Simulation summary

## K₃Ta₂BiO₉ (P-3m1)
HSE06 hybrid DFT results
theoretical widest band gap in the vicinity of the Fermi level: 3.078 eV
theoretical energy gap between occupied and unoccupied states: 3.078 eV

## KAs (P2₁2₁2₁), neutral potassium vacancy (5-fold site), 32-atom supercell
AM05 results
theoretical widest band gap in the vicinity of the Fermi level: 0.736 eV
theoretical energy gap between occupied and unoccupied states: 0.000 eV

## Mg2STe (I-42d)
DSH results
theoretical widest band gap in the vicinity of the Fermi level: 3.993 eV
theoretical energy gap between occupied and unoccupied states: 3.993 eV

## GaAl₄BN₆ (P3), neutral gallium vacancy, 72-atom supercell
DFT (PBEsol) results
theoretical widest band gap in the vicinity of the Fermi level: 2.936 eV
theoretical energy gap between occupied and unoccupied states: 0.253 eV

## H₆AlO₄Br (C2/c)
DD-r2SCANH results
theoretical widest band gap in the vicinity of the Fermi level: 8.357 eV
theoretical energy gap between occupied and unoccupied states: 8.357 eV

## CdZn3O4 (Pmm2), Ni substituting for Zn (site 2 of 2), 1 in 12
ωB97X results
remark: doubtful
theoretical widest band gap in the vicinity of the Fermi level: 5.662 eV
theoretical energy gap between occupied and unoccupied states: 5.662 eV
measured: CdZn3O4 (alloy, P63mc): band gap 2.46 eV (film, near-band-edge luminescence)

## cation-ordered rock-salt lithium orthoniobate, lithium-site silver, substituted fraction x = 1/12
HSE06 hybrid DFT results
theoretical widest band gap in the vicinity of the Fermi level: 4.353 eV
theoretical energy gap between occupied and unoccupied states: 4.353 eV

## geikielite (MgTiO3) (R-3), Hf substituting for Ti, 25% Hf
HISS results
theoretical widest band gap in the vicinity of the Fermi level: 6.183 eV
theoretical energy gap between occupied and unoccupied states: 6.183 eV
measured: undoped MgTiO3 (R-3): band gap 3.7 eV (298 K)

## CdInAsS (R3m)
HSE06 hybrid DFT results
theoretical widest band gap in the vicinity of the Fermi level: 0.856 eV
theoretical energy gap between occupied and unoccupied states: 0.856 eV

## CsMnBr3 (P63/mmc)
HSE06 hybrid DFT results
remark: not the ground state
theoretical widest band gap in the vicinity of the Fermi level: 3.809 eV
theoretical energy gap between occupied and unoccupied states: 3.809 eV
largest single-site spin moment (m_max): 4.553 μ_B
measured: ordered moment 3.5 μB (CsNiCl3 type, for Mn, 4.5 K)

## SrTa₄O₁₁ (P6₃22), tantalum-site hafnium (site 2 of 2), substituted fraction x = 1/8
HSE06 hybrid DFT results
theoretical widest band gap in the vicinity of the Fermi level: 2.973 eV
theoretical energy gap between occupied and unoccupied states: 1.919 eV
total magnetic moment per cell: 1 μ_B
largest single-site spin moment (m_max): 0.442 μ_B

## hexagonal bismuth phosphate (P3₁21), phosphorus-site silicon, substituted fraction x = 1/6
DFT (PBEsol) results
remark: doubtful: the moment doesn't fit the electron count, so bands are partly filled on this k-mesh
theoretical widest band gap in the vicinity of the Fermi level: 4.136 eV
theoretical energy gap between occupied and unoccupied states: 0.000 eV
measured: undoped BiPO4 (phase not stated): band gap 4.2 eV (approximate value)